Simulation summary

r2SCAN+U gives CoF6Nb (P-1) (remark: the magnetic order is undecided) a net spin moment of 0.25 μ_B/atom. r2SCAN+U gives BaCaO4V (P4/nmm) a volumetric mass density of 5.08 g/cc and a decomposition energy (negative if stable) of 81 meV atom⁻¹. r2SCAN gives Cu2Rh13 (I4/mmm) a volumetric mass density of 12.05 g/cc, a decomposition energy (negative if stable) of 9 meV atom⁻¹, a cohesion energy of 5.21 eV atom⁻¹ and a total DOS at the Fermi energy of 1.10 per eV per atom. r2SCAN predicts that BFLi2O2 (Pmc21) has a net spin moment of 0.00 μ_B/atom. r2SCAN gives elpasolite CuF6NaRb2 a net spin moment of 0.00 μ_B/atom. RPBE predicts that a (0 0 1)-oriented Hf2Ni2Os3Ti3 surface (Pmma) has an O adsorption energy (RPBE) of -2.23 eV. r2SCAN+rVV10 predicts that CuGa (Cmcm) has a ΔE_f of -0.02 eV atom⁻¹. r2SCAN+U predicts that OV (R3m) has a theoretical band-gap energy of 2.24 eV. r2SCAN predicts that ordered Ga2Se0.5S2.5 (P1) has an electronic contribution to the dielectric constant from r2SCAN of 5.96. PBE predicts that Pt3Ta (Pm-3m) has a bulk modulus of 260 GPa. r2SCAN gives AuCuF5 (P-1) a ΔE_f of -1.47 eV atom⁻¹. optB86b-vdW gives 2H-TaTe2 (P63/mmc) an atomic volume of 26.4 Å³ per atom. Measurements on TaTe2 (C2/m) find a volume of 26.32 Å³/atom (diffraction). r2SCAN+U gives CuF6FeRb (P1) a net spin moment of 0.00 μ_B/atom. r2SCAN gives Al2BH12Li3 (P21) an atomic volume of 12.4 Å³ per atom. r2SCAN+U predicts that Ca4FeO5 (Cm) has a ΔE_f of -2.90 eV atom⁻¹. PBE predicts that AuSeU (P4/nmm) has a largest site-resolved magnetic moment of 2.41 μ_B, a J_s of 0.51 T, a modulus of the electron spin polarization P(E_F) of 85 % and an energy change from FM to the most stable non-FM ordering of 47 meV per magnetic atom. PBE predicts that CaTi2O4 (Cmcm) has a volumetric mass density of 4.35 g/cc, a decomposition energy (negative if stable) of 17 meV atom⁻¹, a cohesion energy of 6.51 eV atom⁻¹ and a total DOS at the Fermi energy of 0.41 per eV per atom. r2SCAN gives Ba6Pd (P21/m) a ΔE_f of -0.19 eV atom⁻¹. r2SCAN+U predicts that NiO7Sr3Ta (Cmcm) (remark: the magnetic order is undecided) has a largest site-resolved magnetic moment of 1.09 μ_B, a J_s of 0.00 T and an energy change from FM to the most stable non-FM ordering of 0.0 meV per magnetic atom. r2SCAN+rVV10 gives NaNi2GeAs (P4/nmm) a ΔE_f of -0.32 eV atom⁻¹. r2SCAN+rVV10 gives Cs2S (P63/mmc) an atomic volume of 36.9 Å³ per atom. In experiments on Cs2S (Pnma), the volume is 39.93 Å³/atom (diffraction). r2SCAN gives KO8S2Sc (P-3) a volumetric mass density of 2.66 g/cc and a cohesion energy of 5.00 eV atom⁻¹. Experiment gives KO8S2Sc (monoclinic, KFe(SO4)2 type, C2/m) a density of 2.58 g/cm³ (X-ray density). r2SCAN+U gives BaMo2O4 (P21/m) a volumetric mass density of 5.99 g/cc. r2SCAN predicts that AsO4Sc (I41/a) (spin-restricted) has a shear elastic modulus of 82 GPa and a tensile modulus of 213 GPa.